Computed values

Task: estimate the GGA-PBEsol result for Ag₂AsOF₅ (space group Imm2, no. 44) (+2% biaxial strain in the (001) plane).
Answer: computed bandgap energy 1.20 eV

Task: estimate the Stillinger-Weber (force field) result for 15R-ZnS (space group R3m) (-1.5% uniaxial strain along [0001]).
Answer: volume per atom 19.7 Å^3/atom
Experiment gives unstrained ZnS (15-layer polytype, R3m) a volume of 19.85 Å³/atom (diffraction).

Q: What does HSE06+D3 give for C13H6F3I2N (space group P212121) (at 2 GPa)?
A: The lattice parameter a is 3.955 Å, the unit-cell edge length b is 13.64 Å, the c lattice constant is 22.61 Å, the mass density is 2.653 g/cc, the average nearest-neighbor distance is 1.281 Å and the minimum first-shell coordination distance d_min of I is 2.059 Å.
When C13H6F3I2N (P212121) is measured, a = 4.229, b = 14.112, c = 23.312 Å (120 K, diffraction, on the paper's own axes).

Q: What does r²SCAN give for ordered Cd₀.₂₅Zn₀.₇₅S₀.₇₅Se₀.₂₅ (space group Cm, no. 8)?
A: The elastic-constant Debye temperature T_D is 291.8 K.

Task: estimate the rev-vdW-DF2 result for ordered In₀.₈₇₅Ga₀.₁₂₅Se₀.₅S₀.₅ (space group P3m1, no. 156) (-3% biaxial strain in the (0001) plane).
Answer: electron effective mass 0.13 m₀

Q: What does DFT-LDA give for HfSeH₂ (space group R3m, no. 160)?
A: The E_f is -0.94 eV per atom.

Q: What does HSE give for Ba₂MgZnN (space group P4/mmm, no. 123) (remark: without LO-TO splitting)?
A: The highest-frequency Γ mode without LO–TO splitting is 578 cm⁻¹.

Task: estimate the EAM (force field) result for CoPt₂Cu₂ (space group P3̄m1, no. 164) (+2.4% uniaxial strain along [0001]).
Answer: volume per atom 12.7 Å^3/atom